First-principles data

## Li2TiO3 in #15
r²SCAN results
G-modulus: 98.2 GPa

## NdTaN2 in #194
GGA-PBE results
G-modulus: 133.7 GPa
elastic modulus: 335 GPa

## TbB4 in #127
GGA-PBE results
G-modulus: 144.9 GPa
elastic modulus: 343 GPa

## Eu2O2S in P-3m1
r²SCAN results
G-modulus: 56 GPa
elastic modulus: 143 GPa

## Mg6Pd in #63
GGA-PBE results
G-modulus: 24 GPa
elastic modulus: 61 GPa

## KTa(PO4)2 in #12
r²SCAN results
G-modulus: 21 GPa
elastic modulus: 52 GPa

## AlB2-type CrB2, no spin
r²SCAN results
G-modulus: 172 GPa
elastic modulus: 434 GPa
lab value: CrB2 (P6/mmm): shear modulus 175 GPa (single crystal, 300 K, rectangular parallelepiped resonance), Young's modulus 422.5 GPa (single crystal, 300 K, rectangular parallelepiped resonance)

## GdNb2B6 in #194
r²SCAN results
G-modulus: 202 GPa
elastic modulus: 475 GPa

## CaPbTeO6 in #102
r2SCAN+rVV10 results
G-modulus: 50 GPa
elastic modulus: 133 GPa

## CaNi4Si2 in #136
r²SCAN results
G-modulus: 73.7 GPa
elastic modulus: 190 GPa

## La2Rh5B4 in #69
r²SCAN results
G-modulus: 91 GPa
elastic modulus: 234 GPa

## cubic CsPbF3 in Pm-3m
r²SCAN results
G-modulus: 18 GPa
elastic modulus: 48 GPa

## LiBrF4 in #2
r²SCAN results
G-modulus: 3.5 GPa
elastic modulus: 9.3 GPa

## A15 Mo3Sn in #223
r²SCAN results
G-modulus: 111 GPa
elastic modulus: 286 GPa

## Hf2Zr2In in #11
r²SCAN results
G-modulus: 52 GPa
elastic modulus: 133 GPa

## Mg3Bi2 in #155
GGA-PBE results
G-modulus: 15 GPa
elastic modulus: 37 GPa
lab value: Mg3Bi2 (P-3m1): shear modulus 13.4 GPa (resonant ultrasound spectroscopy), Young's modulus 36 GPa (by resonant ultrasound spectroscopy)